DFT results

Compound & Space group & experimental value & Functional & Remark & E$_{form}$ [eV atom⁻¹] \\
\hline
Ta$_{2}$ScLaO$_{8}$ & No. 8 & - & SevenNet-0 (machine-learned potential) & - & -3.20 \\
Mg2Zn3Se2Te3 & R3m & - & PET-OMAD-S (machine-learned potential) & - & -0.68 \\
AlIn$_{3}$O$_{6}$ & No. 8 & - & DFT (PBE) & - & -1.80 \\
TiHfO$_{4}$ & No. 123 & TiHfO4 (orthorhombic alpha-PbO2 type, disordered, Pbcn): formation enthalpy -2034 kJ/mol (powder, 298 K, oxide-melt solution calorimetry with tabulated oxide enthalpies) & DFT (PBE) & - & -3.04 \\
MgLiRbF$_{4}$ & No. 123 & - & SevenNet-0 (machine-learned potential) & - & -2.97 \\
InScN$_{2}$ & No. 166 & - & DFT (PBEsol) & doubtful: it includes the strain energy of another functional's geometry & -0.96 \\
Zr$_{2}$SrBaO$_{6}$ & No. 65 & - & SevenNet-l3i5 (machine-learned potential) & - & -3.22 \\
Sn$_{3}$In$_{5}$Ag$_{3}$Sb & No. 38 & - & DFT-LDA & - & 0.04 \\
ZnCuMg$_{2}$O$_{4}$ & No. 99 & - & DFT (PBEsol) & - & -1.87 \\
Mo$_{4}$CP$_{2}$ & No. 189 & - & BLYP & doubtful: it includes the strain energy of another functional's geometry & -0.25 \\
Sc$_{2}$YLaO$_{6}$ & No. 164 & - & MACE-MPA-0 (machine-learned potential) & - & -3.65 \\
Ti$_{2}$Au$_{2}$Rb$_{2}$PN$_{3}$ & No. 42 & - & vdW-DF-cx & - & -0.57 \\